Calculated properties

AlGaS₃ in P3c1 was studied in HSE06, where its calculated smallest direct gap equals 3.28 eV.

In experiments on Cd2Nb2O7 (cubic, Fd-3m), the density is 6.28 g/cm³ (298 K). Cd₂Nb₂O₇ in I4̄2d was studied in HSEsol, where its calculated smallest direct gap equals 3.99 eV, its density ρ equals 6.36 g/cm3 and its decomposition energy ΔEd (compound minus competing phases) equals 15 meV/atom.

Experiment gives Ca3Co2O6 (R-3c) a band gap of 1.55 eV (film, 100 nm, optical absorption). Within HSE06, Ca₃Co₂O₆ in R3̄c is found to have a calculated smallest direct gap of 2.43 eV.

O₇Pd₂Y₂ in Fd3̄m was studied in r2SCAN+rVV10, where its calculated smallest direct gap equals 1.76 eV.

Cs3YF6 in Ia-3 was studied in HSE06, where its calculated smallest direct gap equals 7.18 eV.

Cu₂O₁₁Si₅ in P222₁ was studied in r2SCAN+U+rVV10, where its calculated smallest direct gap equals 3.23 eV.

Ag₂O₈Te₃ in P1̄ was studied in HSE06, where its calculated smallest direct gap equals 2.78 eV and its calculated band gap including spin-orbit coupling equals 2.75 eV.

La₁₅O₂₄Tl in R3̄ was studied in HSE06, where its calculated smallest direct gap equals 3.84 eV and its calculated band gap including spin-orbit coupling equals 3.69 eV.